Simulation summary

- SrPbSn2O6 [R3], +0.8% uniaxial deformation along [0001]: r2SCAN mean transverse strain -0.176 %
- caesium tetrafluoroaluminate [P4/mmm]: HSE06 calculated smallest direct gap 9.825 eV
- Zr2CuPdAl2 [C2/m]: optB88-vdW (remark: doubtful: a missing or small moment may come from starting with too little spin, or none) net moment 0.00 μB/atom
- chromium silicon tritelluride [R-3], +1.6% uniaxial deformation along [1-100]: HSE06+D3(BJ) largest spin moment on one atom 3.371 μB; vs expt.: unstrained CrSiTe3 (rhombohedral van der Waals layered, R-3): ordered moment = 2.8 μB (single crystal, for Cr, 2 K, isothermal magnetization)
- Hf2AuB2 [Cmmm]: PBEsol volume 13.5 Å³/atom
- AlGaAsSb [Cc]: PBEsol hole mass (harmonic mean over directions) 0.130 m_e, shear modulus (Hill average) 34.96 GPa, Young's modulus (Hill average) 88.03 GPa, highest zone-centre vibration of the computed cell 342.1 cm⁻¹, energy of mixing from Al2AsSb and Ga2AsSb in the I-42d structure 3.955 meV/atom, Poisson's ratio (Hill average) 0.259
- AlB3P2Sb2 [Cmm2]: PBEsol (remark: doubtful: differences from other cells or methods may come from unequal k-meshes, smearings or other settings) mean linear thermal expansion coefficient at 300 K 4.445 10⁻⁶/K, mean Grüneisen parameter at 300 K 0.729
- Ca2PbTe3 [Immm]: PET-OMAD-S (machine-learned potential) volume 32.2 Å³/atom